compound  space group  system  functional  result  measured
ZrSeTe  P-6m2, no. 187  -  PBE+D3(BJ)  a 3.748 angstrom; c-axis length 13.15 angstrom; density ρ 6.179 g/cc; ⟨d_NN⟩ 2.806 angstrom; min. Se–1NN distance 2.727 angstrom; d_max from Se to its first coordination shell 2.727 angstrom  -
TiSnS4  Imma, no. 74  biaxial ε_∥ = -3%, (001) plane  DFT-PBE  a 6.771 angstrom; b 7.212 angstrom; c-axis length 10.66 angstrom; density ρ 3.763 g/cc; ⟨d_NN⟩ 2.471 angstrom; min. Sn–1NN distance 2.541 angstrom  -
NiIr  P4/mmm, no. 123  -  DFT-PBE  a 2.666 angstrom; c-axis length 3.588 angstrom; density ρ 16.33 g/cc; ⟨d_NN⟩ 2.603 angstrom  -
Na6ZnSn2  C2/m, no. 12  -  DFT-PBEsol  a 9.985 angstrom; b 5.429 angstrom; c-axis length 9.231 angstrom; density ρ 2.955 g/cc; ⟨d_NN⟩ 2.967 angstrom; β angle of the conventional unit cell 98.17 deg  a = 10.077, b = 5.473, c = 9.316 Å (single crystal, 293 K, single-crystal X-ray diffraction, on the paper's own axes)
Li4CaCdGe2  R-3m  -  DFT-PBE  a 4.632 angstrom; c-axis length 23.33 angstrom; density ρ 3.740 g/cc; ⟨d_NN⟩ 2.739 angstrom  -
Tb3Ni5Ga  Imma, no. 74  -  DFT-PBE  a 6.891 angstrom; b 12.29 angstrom; c-axis length 7.171 angstrom  -
Re3B  Cmcm, no. 63  -  DFT-PBE  a 2.904 angstrom; b 9.398 angstrom; c-axis length 7.346 angstrom; density ρ 18.86 g/cc; ⟨d_NN⟩ 2.236 angstrom; min. Re–1NN distance 2.223 angstrom  a = 2.89, b = 9.313, c = 7.258 Å (diffraction, on the paper's own axes), density = 19.66 g/cm³ (X-ray density)
Ca2MnVO5  Ima2, no. 46  -  PBE+U  a 15.29 angstrom; b 5.654 angstrom; c-axis length 5.462 angstrom  -
CsMn2P6O18  P-1, no. 2  -  PBE+U  a 5.312 angstrom; b 9.092 angstrom; c-axis length 9.280 angstrom  -
Ti4Co7Ge3Si3  R3m, no. 160  biaxial ε_∥ = -3%, (0001) plane  DFT (r2SCAN)  a 10.30 angstrom; c-axis length 6.637 angstrom; density ρ 7.400 g/cc; ⟨d_NN⟩ 2.332 angstrom; min. Co–1NN distance 2.229 angstrom; d_max from Co to its first coordination shell 2.699 angstrom  -
Ba4ZrTiSn2O12  I4/mmm, no. 139  -  DFT-PBEsol  a 5.818 angstrom; c-axis length 16.39 angstrom; density ρ 6.690 g/cc; ⟨d_NN⟩ 2.201 angstrom; min. Ti–1NN distance 1.981 angstrom; d_max from Ti to its first coordination shell 1.996 angstrom  -
alpha-tungsten monocarbide  -  -  DFT (r2SCAN)  a 2.912 angstrom; c-axis length 2.837 angstrom; density ρ 15.61 g/cc; ⟨d_NN⟩ 2.200 angstrom; min. W–1NN distance 2.200 angstrom; d_max from W to its first coordination shell 2.200 angstrom  a = 2.91 Å (hP2), density = 15.77 g/cm³ (X-ray)